Computed values

Compound  Space group  Case  Theory  Remark  Result  lab value
SmNi2Ge2  #139  (100) face, 8.1-Å-thick slab  GGA-PBEsol  doubtful: the result may have an error that comes from the set-up or the analysis  largest spin moment on one atom 5.664 μB  -
HfSn3S6Se2  #156  neutral Sn(i), 36 atoms/cell  DFT-LDA  -  largest spin moment on one atom 0.000 μB  -
La3MoO6  #148  -  AM05  not the ground state  largest spin moment on one atom 2.368 μB  -
Ba2MgIrO6  Fm-3m  -  HSE  not the ground state  largest spin moment on one atom 1.607 μB  -
brownmillerite-type Ca2Al2O5  -  W(Al) (4-fold site), 1/8 substitution  HSE  doubtful: two programs disagree under PBEsol  largest spin moment on one atom 0.426 μB  -
c-BN  -  Pt(B), 1/27 substitution  mBEEF  doubtful: differences from other cells or methods may come from unequal k-meshes, smearings or other settings  largest spin moment on one atom 1.308 μB  -
Ta2O5  #65  Mo(Ta), 8.33% Mo doping  r²SCAN  doubtful  largest spin moment on one atom 0.574 μB  -
KMnF3  #11  -  HSEsol  not the ground state  largest spin moment on one atom 4.446 μB  KMnF3 (Pnma): ordered moment 4.8 μB (for Mn, give or take 0.2, at 10 K, by neutron diffraction, on a powder)
epsilon-FeSi  #198  (001) face, 6.6-Å-thick slab  GGA-PBEsol  -  largest spin moment on one atom 1.568 μB  -
MgPdCuO4  #74  -  r2SCAN+D3(BJ)  -  largest spin moment on one atom 0.676 μB  -
Ca2MnI6  #148  nanosheet, 1 ML  rVV10  -  largest spin moment on one atom 4.540 μB  -
NaMnSi2O6  #15  (110) face, 12.6-Å-thick slab  HISS  -  largest spin moment on one atom 3.505 μB  -
YScCuS2Te2O14  P1  -  HSE  -  largest spin moment on one atom 0.748 μB  -
Ba5Ta4O15  P-3m1  Ir substituting for Ta (3-fold site), 1 in 4  GGA-PBEsol  doubtful: differences from other cells or methods may come from unequal k-meshes, smearings or other settings  largest spin moment on one atom 0.786 μB  -
BiSeBr  -  neutral Bi(Br) in a sheet, 36 atoms/cell  HSE  doubtful: differences from other cells or methods may come from unequal k-meshes, smearings or other settings  largest spin moment on one atom 0.985 μB  -
CsGaBiH  #156  neutral H(i), 36 atoms/cell  HISS  -  largest spin moment on one atom 0.138 μB  -
FrCuCl3  C2/c  -  TM  -  largest spin moment on one atom 0.000 μB  -
BaCoTe2O8  C2/m  -  PBEsol+SOC  -  largest spin moment on one atom 2.574 μB; largest orbital moment on one atom, in size 0.134 μB  -
CaV2O5  #59  Gd(V), 1/8 substitution  HSE  doubtful  largest spin moment on one atom 6.843 μB  -
AsOF  Cc  Si substituting for As, 1 in 12  HSE  doubtful: differences from other cells or methods may come from unequal k-meshes, smearings or other settings  largest spin moment on one atom 0.145 μB  -
BaMnF4  Cmc21  (010) surface, 7.5 Å film  r2SCAN+rVV10  not the ground state  largest spin moment on one atom 4.354 μB  -
Ni2VPO7  #8  Pd(Ni), 1/6 substitution  r²SCAN  -  largest spin moment on one atom 1.685 μB  -
HfMn4Al  F-43m  -  r²SCAN  doubtful  largest spin moment on one atom 1.038 μB  -
CdGa2SiO6  #164  neutral Ga(Si), 40 atoms/cell  GGA-PBEsol  -  largest spin moment on one atom 0.102 μB  -